Simulation summary

When monoclinic AuNi3Sn3 (space group Cm) is calculated with PET-OMat-S (machine-learned potential) (remark: without LO-TO splitting), the highest phonon wavenumber at q = 0 (without LO–TO splitting) is 226 cm-1.
We ran HSE06 on a (100)-oriented tetragonal Ba4SbBiO surface (space group I4mm) (slab thickness = 10.4 Å) and found that its valence band maximum below the vacuum level is 2.42 eV.
When the (010) surface of Zr2TiN2 (space group C2/m) (4.6 Å film) is calculated with HSE06 (remark: doubtful: it includes the strain energy of another functional's geometry), the surface energy is 1.67 J/m^2.
When a (100)-oriented tetragonal Sc5Bi4Se surface (space group I4/mmm) (slab thickness = 8.3 Å) is calculated with GGA-PBEsol, the surface energy is 0.96 J/m^2.
When Ga2BiSbS4 (space group P2/m) is calculated with r²SCAN, the ΔH_mix relative to GaBiS2 (R-3m) and GaSbS2 (R-3m) is 2.497 meV atom⁻¹.
We ran HSE06+D3(BJ) on trigonal TiSnPt2Se8 (space group P3m1) and found that its DOS within ~0.4 eV of EF is 0.121 states/eV per atom.
As measured, Yb5Si3 (P63/mcm) has a formation enthalpy of -386.4 kJ/mol, or -0.5006 eV/atom (298 K, Knudsen effusion mass spectrometry and weight loss). When hexagonal Yb5Si3 (space group P63/mcm) is calculated with HSE06 (remark: doubtful: it includes the strain energy of another functional's geometry), the enthalpy of formation is -0.32 eV atom⁻¹.
When Be5Zn5S8Te2 (space group Cm) is calculated with HSE06, the theoretical widest gap in the density of states around EF is 1.913 eV and the theoretical E_LUMO − E_HOMO is 1.913 eV.
We ran LDA on monoclinic AlTaS4 (space group P2/m) and found that its DOS within ~0.4 eV of EF is 0.172 states/eV per atom.
We ran HSE12 on Ag-site Pb in tetragonal Ca2IrAgC (space group P4/mmm) (1 of 6 replaced) and found that its DOS within ~0.4 eV of EF is 0.265 states/eV per atom.
When Sc-site Sn in cubic BaScO3 (space group Pm-3m) (1 of 8 replaced) is calculated with HSE06, the DOS within ~0.4 eV of EF is 0.741 states/eV per atom.
We ran optB88-vdW on a (010)-oriented orthorhombic Pt5In surface (space group Cmmm) (slab thickness = 6.0 Å) (remark: doubtful) and found that its DOS within ~0.2 eV of EF is 0.910 states/eV per atom.
We ran r²SCAN on a neutral Zn vacancy (9-fold site) in Ca3Au2Zn9 (space group C2/m) (28-atom cell) and found that its DOS within ~0.4 eV of EF is 0.395 states/eV per atom.
When Ni-site Au in monoclinic Zr2Ti3Ni2 (space group C2/m) (1 of 8 replaced) is calculated with r²SCAN, the a-axis lattice constant is 10.24 Å, the b lattice parameter is 4.014 Å, the c is 6.669 Å, the average of the 10 shortest interatomic distances from the doping site is 2.803 Å and the lattice volume change on a per-atom basis is 1.584 %.
We ran r²SCAN on a (010)-oriented monoclinic Co7Ga3 surface (space group C2/m) (slab thickness = 6.0 Å) and found that its mean distance to the closest neighbouring atom is 2.412 Å, its slab thickness between the outermost nuclei is 4.332 Å and its smallest interatomic separation is 2.351 Å.
We ran r2SCAN+rVV10 on a neutral Se antisite on the S site (next to 2 Mo and 1 Nb) in triclinic NbMoS2Se2 (space group P-1) (vs. pure elements, 24 atoms/cell) and found that its formation energy is 0.44 eV.